DFT results

At the DFT-HSE06 level, Sc$_{7}$NBr$_{12}$ (space group R$\bar{3}$, no. 148) shows a calculated smallest direct gap of 0.52 eV.

According to DFT-HSE06, aragonite-type europium(II) carbonate has a calculated smallest direct gap of 2.58 eV.

At the DFT-HSE06 level, K$_{2}$LaPuSe$_{4}$ (space group P2/m, no. 10) shows a calculated smallest direct gap of 2.15 eV.

According to DFT-HSE06, C$_{16}$H$_{18}$ClNO$_{2}$ (space group P2$_{1}$, no. 4) has a calculated smallest direct gap of 5.25 eV and a calculated electronic band gap E$_{g}$ with SOC included of 5.25 eV.

At the GW (G0W0 from r2SCAN) level, Sr3MoO6 (space group P21/c) shows a calculated smallest direct gap of 4.35 eV, a QP renormalization factor Z$_{VBM}$ of 0.73, a CBM quasiparticle weight Z of 0.78, a calculated electronic band gap E$_{g}$ with SOC included of 4.18 eV and a calculated smallest direct gap including spin–orbit coupling (SOC) of 4.35 eV.

At the DFT-r2SCAN level, ZnAlPSe (space group R3m, no. 160) shows a calculated smallest direct gap of 2.64 eV.

According to r2SCAN+U, BaFeCr$_{2}$O$_{8}$ (space group P$\bar{1}$, no. 2) has a calculated smallest direct gap of 1.11 eV.

According to DFT-HSE06, gamma-Fe$_{2}$WO$_{6}$ has a calculated smallest direct gap of 2.89 eV and a calculated electronic band gap E$_{g}$ with SOC included of 2.88 eV.

At the DFT-HSE06 level, Li2CuFeO4 (space group P2/m) shows a calculated smallest direct gap of 2.02 eV.

At the DFT-HSE06 level, Fr4BrCl3 (space group Cmmm) shows a calculated smallest direct gap of 5.30 eV, a calculated electronic band gap E$_{g}$ with SOC included of 5.06 eV and a calculated smallest direct gap including spin–orbit coupling (SOC) of 5.08 eV.

At the DFT-HSE06 level, triniobium octachloride (Nb$_{3}$Cl$_{8}$) (space group P$\bar{3}$m1, no. 164) shows a calculated smallest direct gap of 1.35 eV.

According to DFT-HSE06, AuAlS2 (space group P2/c) has a calculated smallest direct gap of 2.17 eV, a calculated electronic band gap E$_{g}$ with SOC included of 1.15 eV and a calculated smallest direct gap including spin–orbit coupling (SOC) of 1.99 eV.

At the DFT-HSE06 level, SbSe$_{2}$ (space group C2/m, no. 12) shows a calculated smallest direct gap of 1.30 eV, a calculated electronic band gap E$_{g}$ with SOC included of 1.14 eV and a calculated smallest direct gap including spin–orbit coupling (SOC) of 1.19 eV.

At the DFT-HSE06 level, C6H4Cl2CuN2 (space group P21/c) shows a calculated smallest direct gap of 3.22 eV.

According to DFT-HSE06, ordered CaSe$_{0.25}$S$_{0.75}$ (space group P2/c, no. 13) has a calculated smallest direct gap of 3.25 eV and a calculated electronic band gap E$_{g}$ with SOC included of 3.19 eV.

At the DFT-HSE06 level, LaNiSb (space group F$\bar{4}$3m, no. 216) shows a calculated smallest direct gap of 1.45 eV, a calculated electronic band gap E$_{g}$ with SOC included of 0.61 eV and a calculated smallest direct gap including spin–orbit coupling (SOC) of 1.23 eV.

At the DFT-HSE06 level, nickel ultraphosphate (NiP$_{4}$O$_{11}$) (space group P2$_{1}$/c, no. 14) shows a calculated smallest direct gap of 6.16 eV.

At the DFT-HSE06 level, C32H30CoN2O10 (space group P-1) shows a calculated smallest direct gap of 4.06 eV.

According to DFT-HSE06, PuSeBr (space group Pmmn, no. 59) has a calculated smallest direct gap of 2.58 eV.

At the DFT-HSE06 level, Zn3As2 (space group P42/nmc) shows a calculated smallest direct gap of 0.62 eV, a calculated electronic band gap E$_{g}$ with SOC included of 0.52 eV and a calculated smallest direct gap including spin–orbit coupling (SOC) of 0.52 eV. As measured, Zn3As2 (I41/acd) has a band gap of 1.0 eV.

According to GW (G0W0 from r2SCAN), ordered Sn$_{0.25}$Ge$_{0.75}$S (space group Pm, no. 6) has a calculated smallest direct gap of 1.94 eV, a QP renormalization factor Z$_{VBM}$ of 0.77, a CBM quasiparticle weight Z of 0.79, a calculated electronic band gap E$_{g}$ with SOC included of 1.64 eV and a calculated smallest direct gap including spin–orbit coupling (SOC) of 1.93 eV. As measured, Sn0.25Ge0.75S (Pnma) has a smallest direct gap of 1.43 eV (nanostructure, diffuse reflectance) and a band gap of 1.4 eV (nanostructure, diffuse reflectance).

At the DFT-HSE06 level, TlAgCeCl$_{6}$ (space group P$\bar{3}$1c, no. 163) shows a calculated smallest direct gap of 1.74 eV, a calculated electronic band gap E$_{g}$ with SOC included of 1.57 eV and a calculated smallest direct gap including spin–orbit coupling (SOC) of 1.57 eV.

At the DFT-HSE06 level, orthorhombic perovskite sodium manganese trifluoride shows a calculated smallest direct gap of 5.10 eV.

At the DFT-HSE06 level, Li$_{3}$Sc$_{3}$TcO$_{8}$ (space group R$\bar{3}$m, no. 166) shows a calculated smallest direct gap of 3.52 eV.